SrBi2O6 (P-31m) (at 7.5 GPa) was studied in SCAN, where its calculated direct gap Eg,dir equals 2.295 eV. Zn2Mg2SSe3 (P3m1) was studied in SCAN0, where its calculated direct gap Eg,dir equals 3.767 eV. Within M08-HX, LaBaNaBr6 (P3) (ε_biax = -1% in the (0001) plane) is found to have a calculated direct gap Eg,dir of 7.292 eV. ordered Zn0.2Cd0.8Se (I-4) was studied in DFT-PBEsol, where its calculated direct gap Eg,dir equals 0.584 eV. Within GW (G₀W₀@PBE), RbAuSe (Cmcm) (+2% biaxial strain in the (001) plane) is found to have a calculated direct gap Eg,dir of 3.090 eV. Within DFT-HSE06, HfGa2MgO6 (R3) (+3% [0001] uniaxial strain, lateral dimensions fixed) is found to have a calculated direct gap Eg,dir of 5.098 eV, a total energy per atom referenced to zero strain of 7.961 meV atom⁻¹ and an axial stress under uniaxial loading (tensile positive) of 8.212 GPa. AlAg2NaF6 (Fm-3m) (at 1.5 GPa) was studied in GLLB-SC, where its calculated direct gap Eg,dir equals 5.814 eV. NbVRu3Si2 (R3m) (+3% biaxial strain in the (0001) plane, other dimensions held) was studied in SCAN, where its calculated direct gap Eg,dir equals 0.764 eV. Within r2SCAN+D4, C14H10In2Cl4O4 (P-1) (fixed C14H10Al2Cl4O4 cell) is found to have a calculated direct gap Eg,dir of 3.522 eV. Within HSE12s, tellurium (Te) (P21) is found to have a calculated direct gap Eg,dir of 0.669 eV. In experiments on Te (P3121), the band gap is 0.33 eV (0 K). Within HISS, C4H10Cl2N10Zn (C2/c) (at 12 GPa) is found to have a calculated direct gap Eg,dir of 6.302 eV. Ti2SrPbO6 (P4/mmm) (at 4 GPa) was studied in DFT-HSE06, where its calculated direct gap Eg,dir equals 3.383 eV. Within DFT-HSE06, WLiAgO4 (I-4) (fixed NaLiWO4 cell) is found to have a calculated direct gap Eg,dir of 5.030 eV. Within B3PW91, CdAg2STe (P3m1) is found to have a calculated direct gap Eg,dir of 0.922 eV. Within r2SCAN+rVV10, C3H3BrN2O3 (P21/m) is found to have a calculated direct gap Eg,dir of 3.261 eV. lanthanum orthotantalate (LaTaO4) (I41/a) was studied in DFT-HSE06, where its calculated direct gap Eg,dir equals 6.503 eV. Within DFT-HSE06, PbAg2SiO4 (I-4) (at 12 GPa) is found to have a calculated direct gap Eg,dir of 2.528 eV. LiCsTeSe (P3m1) was studied in sX-LDA, where its calculated direct gap Eg,dir equals 0.427 eV and its harmonic average of the effective mass of holes over crystal directions equals 1.017 m₀. Within ωB97X, copper aluminium ditelluride (CuAlTe2) (Pm) is found to have a calculated direct gap Eg,dir of 5.599 eV. Experiment gives CuAlTe2 (I-42d) a band gap of 2.06 eV. Within DD-RSH-CAM, C10H7Br2NO3S (P-1) is found to have a calculated direct gap Eg,dir of 5.504 eV. SrB2S4 (I4/m) was studied in DFT-HSE06, where its calculated direct gap Eg,dir equals 3.869 eV, its harmonic average of the effective mass of holes over crystal directions equals 0.941 m₀ and its energy difference ΔE with respect to the R-3 phase equals 35.30 meV atom⁻¹. Within rev-vdW-DF2, C46H44N6Se2 (P-1) is found to have a calculated direct gap Eg,dir of 0.830 eV. Within DFT-HSE06, Sn2SeSO10 (C2) is found to have a calculated direct gap Eg,dir of 4.283 eV. Within DFT-HSE06, Bi2AcLi2Na (P-3m1) (fixed NaLi2AcSb2 cell) is found to have a calculated direct gap Eg,dir of 1.320 eV. Within rSCAN, bcc Ar (Im-3m) is found to have a calculated direct gap Eg,dir of 9.483 eV. Experimentally, Ar (Fm-3m) has a band gap of 14.2 eV (exciton series limit in absorption and reflection). Within GLLB-SC, demicheleite-(Br) (bismuth thiobromide) (Pnma) (ε_biax = +3.6% in the (010) plane, all other strains zero) is found to have a calculated direct gap Eg,dir of 3.630 eV. In experiments on BiSBr (Pnma), the smallest direct gap is 1.97 eV (nanostructure, diffuse reflectance). PbHfSr2O6 (R3) was studied in DFT-r2SCAN (remark: doubtful), where its calculated direct gap Eg,dir equals 3.148 eV. Within DFT-r2SCAN, ordered Sn0.625Ge0.375O (P4mm) (ε_biax = +0.75% in the (001) plane) is found to have a calculated direct gap Eg,dir of 0.891 eV. SnHfSe4 (P-3m1) (ε_biax = +1% in the (0001) plane) was studied in PBE0, where its calculated direct gap Eg,dir equals 2.497 eV. C12Cl8N4S2 (C2/m) was studied in rVV10 (remark: doubtful: the gap is so narrow that the bands may be crossed or inverted), where its calculated direct gap Eg,dir equals 0.061 eV. HfCd6O8 (Fm-3m) (at 2 GPa) was studied in GW (G₀W₀@r2SCAN), where its calculated direct gap Eg,dir equals 1.306 eV. C6H14N8NiO2 (P21/c) (at 8 GPa) was studied in r2SCANh, where its calculated direct gap Eg,dir equals 2.317 eV.